{"formula": "monoclinic ordered WS0.25Se1.75", "sg": "Cm", "case": "uniaxial strain ε = -1.5% along [100]", "xc": "LDA", "theoretical band gap [eV]": 0.70}
{"formula": "Cr2F3Cl3", "case": "2D sheet, uniaxially strained in-plane by +2.4%, normal to a shortest lattice vector", "xc": "HSE03", "theoretical band gap [eV]": 3.71}
{"formula": "rhombohedral vanadium nickel fluoride VNiF", "sg": "R3m", "case": "-2.25% equibiaxial strain in (0001)", "xc": "LDA", "theoretical band gap [eV]": 0.00}
{"formula": "B2 caesium chloride", "case": "+1% equibiaxial strain in (001)", "xc": "PBE0", "theoretical band gap [eV]": 6.97, "observed": "unstrained CsCl (Pm-3m): band gap = 8.3 eV"}
{"formula": "B1 zinc monoxide", "xc": "LDA", "theoretical band gap [eV]": 0.63, "observed": "ZnO (adamantine, P63mc): band gap = 3.3 eV (300 K)"}
{"formula": "trigonal SnSeTe", "sg": "P3m1", "case": "+2% equibiaxial strain in (0001)", "xc": "LDA", "theoretical band gap [eV]": 0.00}
{"formula": "monoclinic hafnium tungsten vanadium oxide Hf2WVO8", "sg": "C2/m", "case": "-2% equibiaxial strain in (001)", "xc": "PBE", "theoretical band gap [eV]": 0.00}
{"formula": "SnGeSi6", "sg": "R3m", "xc": "PBE0", "theoretical band gap [eV]": 1.37}
{"formula": "trigonal Sn3S2Se4", "sg": "P-3m1", "case": "ordered P-3m1 structure with 17% unlike-atom pairs", "xc": "r2SCAN+D3(BJ)", "theoretical band gap [eV]": 1.02}
{"formula": "InGaO3 II", "case": "ε = +3% along [0001], all other strain components zero", "xc": "PBE0@PBE", "theoretical band gap [eV]": 3.63, "observed": "unstrained InGaO3 (β-Ga2O3 type, C2/m): band gap = 3.3 eV (approximate)"}
{"formula": "trigonal cesium silver oxide CsAg3O2", "sg": "P-3m1", "xc": "GW (G0W0 from PBE)", "theoretical band gap [eV]": 2.71}
{"formula": "orthorhombic barium tin titanium oxide Ba2SnTiO6", "sg": "Amm2", "case": "ε_biax = +1% in the (001) plane, all other strains zero", "xc": "GW (G0W0 from PBE)", "theoretical band gap [eV]": 3.51}
{"formula": "γ-indium(II) selenide", "sg": "R3m", "xc": "rSCAN", "theoretical band gap [eV]": 0.66, "observed": "band gap = 1.29 eV (γ)"}
{"formula": "orthorhombic Ir-Cu-Al compound IrCu3Al8", "sg": "C222", "case": "+1.5% equibiaxial strain in (010)", "xc": "r2SCAN", "theoretical band gap [eV]": 0.00}
{"formula": "TiWAs2", "sg": "Imm2", "case": "-1% biaxial strain in the (010) plane", "xc": "HSEsol", "remark": "doubtful: the step to a band edge, which was taken from another method's bands, may not hold here", "theoretical band gap [eV]": 0.00}
{"formula": "monoclinic InBAl2As4", "sg": "Pm", "case": "uniaxial strain ε = -2.4% along [100]", "xc": "rev-vdW-DF2", "theoretical band gap [eV]": 0.51}